DFT results

r²SCAN+rVV10 predicts that TiNbSiGe (Pmmm) has a mean density of states in a window of roughly ±0.2 eV centred on E$_F$ of 0.461 states/eV per atom.

PBE+D3(BJ) gives trigonal GeSnSe$_4$ (P-3m1) (remark: doubtful) a mean density of states in a window of roughly ±0.2 eV centred on E$_F$ of 0.182 states/eV per atom.

LDA predicts that monoclinic Ta$_2$NbSe$_2$Te$_4$ (Cm) ([001] axis strained by +1.5%, remaining dimensions unchanged) has a mean density of states in a window of roughly ±0.2 eV centred on E$_F$ of 0.343 states/eV per atom.

PBEsol gives tetragonal Co$_3$Au$_3$PdZn (P4mm) a mean density of states in a window of roughly ±0.2 eV centred on E$_F$ of 1.044 states/eV per atom, a near-E$_F$ spin polarization of -73.47 % and a highest spin moment of any atom of 1.841 Bohr magnetons.

revPBE predicts that CoSi (P63/mmc) has a mean density of states in a window of roughly ±0.2 eV centred on E$_F$ of 0.853 states/eV per atom.

r²SCAN+D3(BJ) gives tetragonal LiCdH$_2$ (P4/mmm) (2.5 GPa) a mean density of states in a window of roughly ±0.2 eV centred on E$_F$ of 0.157 states/eV per atom and a mean Fermi velocity ⟨v$_F$⟩ of 9.424 10⁵ m/s.

PBEsol gives tetragonal Eu$_2$CoAg (P4/mmm) (remark: doubtful) a mean density of states in a window of roughly ±0.2 eV centred on E$_F$ of 1.744 states/eV per atom, a mean Fermi velocity ⟨v$_F$⟩ of 1.456 10⁵ m/s, a near-E$_F$ spin polarization of 75.99 % and a highest spin moment of any atom of 6.588 Bohr magnetons.

PBEsol predicts that monoclinic molybdenum diphosphide (C2/m) has a mean density of states in a window of roughly ±0.2 eV centred on E$_F$ of 0.221 states/eV per atom, a ħω_p (directional average) of 2.505 eV and a ⟨ρλ⟩ (orientational average) of 34.85 10⁻¹⁶ Ω m².

PBEsol predicts that tetragonal WReO$_6$ (P4/mmm) (ε$_{biax}$ = -1.5% in the (110) plane) has a mean density of states in a window of roughly ±0.2 eV centred on E$_F$ of 0.163 states/eV per atom.

PBE gives orthorhombic NbSi$_3$C$_2$Ge$_2$ (Amm2) a mean density of states in a window of roughly ±0.2 eV centred on E$_F$ of 0.331 states/eV per atom.

r²SCAN predicts that hexagonal NbMo$_2$CN$_2$ (P-6m2) has a mean density of states in a window of roughly ±0.2 eV centred on E$_F$ of 0.276 states/eV per atom.

PBE+D3(BJ) predicts that trigonal Ti$_2$ZrS$_3$Se$_3$ (P3m1) has a mean density of states in a window of roughly ±0.2 eV centred on E$_F$ of 0.226 states/eV per atom.

PBE gives cubic platinum (Fm-3m) a mean density of states in a window of roughly ±0.2 eV centred on E$_F$ of 1.872 states/eV per atom, a mean Fermi velocity ⟨v$_F$⟩ of 4.127 10⁵ m/s, a shear modulus (VRH average) of 55.48 GPa, a modulus of elasticity (Hill average) of 155.0 GPa, a C$_{11}$ of 309.5 GPa and a C$_{12}$ of 219.8 GPa. Measurements on it find a shear modulus of 61 GPa (fcc, commercial purity), a Young's modulus of 172 GPa (fcc), a C11 of 346.7 GPa (fcc, 298 K) and a C12 of 245.8 GPa (single crystal, 300 K, inelastic X-ray scattering).

vdW-DF-cx gives hexagonal VNbSe$_4$ (P-6m2) (ε$_{biax}$ = -0.8% in the (0001) plane) a mean density of states in a window of roughly ±0.2 eV centred on E$_F$ of 0.616 states/eV per atom, a near-E$_F$ spin polarization of -12.19 % and a highest spin moment of any atom of 0.845 Bohr magnetons.

PBE predicts that rhombohedral Hf$_4$WC$_5$ (R-3m) (under uniaxial strain of +0.8% in the [0001] direction) has a mean density of states in a window of roughly ±0.2 eV centred on E$_F$ of 0.194 states/eV per atom, a strain energy per atom of 1.063 meV atom⁻¹ and a uniaxial stress (tension positive) of 3.741 GPa.

PBEsol predicts that NbCoSi (P-62m) (+3.38% shear strain between [0001] and [1-100]) has a mean density of states in a window of roughly ±0.2 eV centred on E$_F$ of 0.848 states/eV per atom, a strain energy per atom of 7.128 meV atom⁻¹ and a shear stress of 5.168 GPa.

PBE gives Hf$_2$CSn MAX phase a mean density of states in a window of roughly ±0.2 eV centred on E$_F$ of 0.375 states/eV per atom.

rev-vdW-DF2 predicts that TaPtS4 (P2/m) (on the lattice of TaPtSe4) has a mean density of states in a window of roughly ±0.2 eV centred on E$_F$ of 0.528 states/eV per atom.

AM05 gives orthorhombic Sn$_3$Sb (Pmmm) a mean density of states in a window of roughly ±0.2 eV centred on E$_F$ of 0.542 states/eV per atom.

PBE+D3(BJ)+SOC predicts that tetragonal copper(II) selenide (P4/nmm) (under uniaxial strain of -0.75% in the [100] direction) has a mean density of states in a window of roughly ±0.2 eV centred on E$_F$ of 0.677 states/eV per atom and a mean Fermi velocity ⟨v$_F$⟩ of 4.651 10⁵ m/s.

r²SCAN+D3(BJ) predicts that MoO2 (P-3m1) has a mean density of states in a window of roughly ±0.2 eV centred on E$_F$ of 0.529 states/eV per atom, a mean Fermi velocity ⟨v$_F$⟩ of 3.328 10⁵ m/s and a relative energy E$_{rel}$ (reference: Fd-3m structure) of -20.90 meV atom⁻¹.

revPBE predicts that δ′-NbN (P63/mmc) (-3% biaxial strain in the (10-10) plane) has a mean density of states in a window of roughly ±0.2 eV centred on E$_F$ of 0.200 states/eV per atom and a mean Fermi velocity ⟨v$_F$⟩ of 5.277 10⁵ m/s.

PBEsol gives trigonal ditantalum nitride (P-3m1) ([0001] axis strained by -3.6%, remaining dimensions unchanged) a mean density of states in a window of roughly ±0.2 eV centred on E$_F$ of 0.350 states/eV per atom, a mean Fermi velocity ⟨v$_F$⟩ of 6.886 10⁵ m/s, a strain energy per atom of 26.77 meV atom⁻¹ and a uniaxial stress (tension positive) of -18.69 GPa.

PW91 gives orthorhombic PdSn (Pnma) (ε$_{biax}$ = +0.5% in the (010) plane) a mean density of states in a window of roughly ±0.2 eV centred on E$_F$ of 0.240 states/eV per atom.

LDA gives cubic AgCu$_2$In (F-43m) (6 GPa) a mean density of states in a window of roughly ±0.2 eV centred on E$_F$ of 0.251 states/eV per atom and a mean Fermi velocity ⟨v$_F$⟩ of 13.26 10⁵ m/s.

PBEsol predicts that Zr2Si3C3Sn2 (P3m1) (at 6 GPa) has a mean density of states in a window of roughly ±0.2 eV centred on E$_F$ of 0.503 states/eV per atom.

PBEsol predicts that orthorhombic ZnCdSi (Fmmm) has a mean density of states in a window of roughly ±0.2 eV centred on E$_F$ of 0.432 states/eV per atom.

LDA (VWN) predicts that cubic InCd$_3$ (Pm-3m) has a mean density of states in a window of roughly ±0.2 eV centred on E$_F$ of 0.339 states/eV per atom and a mean Fermi velocity ⟨v$_F$⟩ of 14.39 10⁵ m/s.

LDA predicts that rhombohedral InAlPBi (R3m) (-4.5% biaxial (0001) strain at constant perpendicular cell length) has a mean density of states in a window of roughly ±0.2 eV centred on E$_F$ of 0.019 states/eV per atom, a strain energy per atom of 54.50 meV atom⁻¹ and a mean biaxial stress (tension positive) of -7.771 GPa.

r²SCAN predicts that fluorite-type platinum dialuminide has a mean density of states in a window of roughly ±0.2 eV centred on E$_F$ of 0.375 states/eV per atom and a mean Fermi velocity ⟨v$_F$⟩ of 10.40 10⁵ m/s.

PBEsol gives orthorhombic LaTaCoAu (Amm2) a mean density of states in a window of roughly ±0.2 eV centred on E$_F$ of 0.868 states/eV per atom and a mean Fermi velocity ⟨v$_F$⟩ of 2.997 10⁵ m/s.

PBEsol predicts that orthorhombic VWN$_2$ (Pmm2) (ε$_{biax}$ = +1.6% in the (001) plane) has a mean density of states in a window of roughly ±0.2 eV centred on E$_F$ of 0.480 states/eV per atom, a strain energy per atom of 12.30 meV atom⁻¹ and a mean biaxial stress (tension positive) of 13.25 GPa.